{"compound": "V4AlSn", "space_group": "I422", "method": "DFT (PBEsol)", "bulk modulus [GPa]": 142}
{"compound": "Ag1 Co4 Fe1 Ga2", "space_group": "P4/mmm", "method": "MACE-MPA-0 (machine-learned potential)", "bulk modulus [GPa]": 166}
{"compound": "Cu2 Mn1", "space_group": "Cmcm", "method": "MACE-MPA-0 (machine-learned potential)", "bulk modulus [GPa]": 122}
{"compound": "Fe2 Nb1 O9 Sr3", "space_group": "P-3m1", "method": "DFT (PBEsol)", "bulk modulus [GPa]": 150}
{"compound": "monoclinic L-histidine (C6H9N3O2)", "experiment": "bulk modulus = 11.6 GPa (single crystal, 298 K, high-pressure single-crystal X-ray diffraction)", "method": "rVV10", "bulk modulus [GPa]": 19}
{"compound": "Ba4 Bi2 N2 Pb1 Sr1", "space_group": "Cmmm", "method": "SOGGA", "bulk modulus [GPa]": 44}
{"compound": "Mg2AlSi2", "space_group": "Immm", "method": "DFT (PBEsol)", "bulk modulus [GPa]": 69}
{"compound": "Hf1 Se4 W1", "space_group": "P2/m", "method": "r2SCAN+rVV10", "bulk modulus [GPa]": 40}
{"compound": "Co2 Cu2 Mo1 Ti3", "space_group": "P4mm", "method": "DFT (PBEsol)", "bulk modulus [GPa]": 183}
{"compound": "Mn1 Ru1 V4", "space_group": "P4/mmm", "method": "MACE-MPA-0 (machine-learned potential)", "bulk modulus [GPa]": 252}
{"compound": "Ba1 Bi1 Cd1 H1", "space_group": "P4/nmm", "method": "DFT (PBEsol)", "bulk modulus [GPa]": 36}
{"compound": "1T-TaS2", "space_group": "P-3m1", "method": "rev-vdW-DF2", "bulk modulus [GPa]": 49}
{"compound": "Co1 Cu1 Se4 Sn1", "space_group": "Imma", "method": "DFT (PBEsol)", "bulk modulus [GPa]": 81}
{"compound": "Nb1 W6", "space_group": "C2/m", "method": "GFN1-xTB (tight binding)", "bulk modulus [GPa]": 295}
{"compound": "Ag2 Ge1 S2 Se2 Zn1", "space_group": "Fmm2", "method": "MACE-MPA-0+D3(BJ) (machine-learned potential)", "bulk modulus [GPa]": 57}
{"compound": "Ca2 Co4 Si3 Ta1", "space_group": "P-4m2", "system": "same cell size and shape as Ca2TaIr4Si3", "method": "r2SCAN meta-GGA", "bulk modulus [GPa]": 56}
{"compound": "Bi2 Fe1 O6 Pb1", "space_group": "R3", "system": "R3 configuration, 29% heteroatomic pairs", "method": "PET-OMat-S (machine-learned potential)", "bulk modulus [GPa]": 88}
{"compound": "AgIn4", "space_group": "R-3m", "method": "MACE-MPA-0 (machine-learned potential)", "bulk modulus [GPa]": 36}
{"compound": "Fe1 Ga1 V2", "space_group": "Ama2", "method": "MACE-MPA-0 (machine-learned potential)", "bulk modulus [GPa]": 139}
{"compound": "selenium(VI) oxide", "space_group": "R-3c", "method": "PET-MAD-S 1.6 (machine-learned potential)", "bulk modulus [GPa]": 148}
{"compound": "Al2 Ni1 Ru1", "space_group": "P4/mmm", "method": "HSE06 hybrid DFT", "bulk modulus [GPa]": 192}
{"compound": "Ba1 Ge1 Li2 S4", "space_group": "I-42m", "method": "DFT (PBEsol)", "bulk modulus [GPa]": 43}
{"compound": "NiAs-type baria", "space_group": "P63/mmc", "experiment": "BaO (Fm-3m): bulk modulus = 75.4 GPa", "method": "r2SCAN meta-GGA", "bulk modulus [GPa]": 75}
{"compound": "As4 Fe2 Mo1 Ti1", "space_group": "Pm", "method": "PET-OMat-S (machine-learned potential)", "bulk modulus [GPa]": 119}
{"compound": "TiMoPt4Ag2", "space_group": "P-4m2", "method": "EAM (force field)", "bulk modulus [GPa]": 186}
{"compound": "Au4 Ca1 In2 Sn1", "space_group": "R-3m", "method": "PET-OMat-S (machine-learned potential)", "bulk modulus [GPa]": 60}
{"compound": "Ge1 Pt1 Si1 Ti1", "space_group": "P4mm", "method": "MACE-MPA-0 (machine-learned potential)", "bulk modulus [GPa]": 131}
{"compound": "Mg2Co2Si", "space_group": "P4/mbm", "method": "r2SCAN meta-GGA", "bulk modulus [GPa]": 121}
{"compound": "ordered Ga0.875Al0.125P0.5Sb0.5", "space_group": "R3m", "method": "SevenNet-l3i5 (machine-learned potential)", "bulk modulus [GPa]": 55}
{"compound": "Hg2 Mg1 Te3", "space_group": "I4/mmm", "method": "DFT (PBEsol)", "bulk modulus [GPa]": 54}
{"compound": "Hf3 Ir2 Nb3", "space_group": "Pmm2", "method": "r2SCAN meta-GGA", "bulk modulus [GPa]": 194}
{"compound": "Ag1 Mg1 O2 P1 S2", "space_group": "C2", "method": "MACE-MPA-0 (machine-learned potential)", "bulk modulus [GPa]": 31}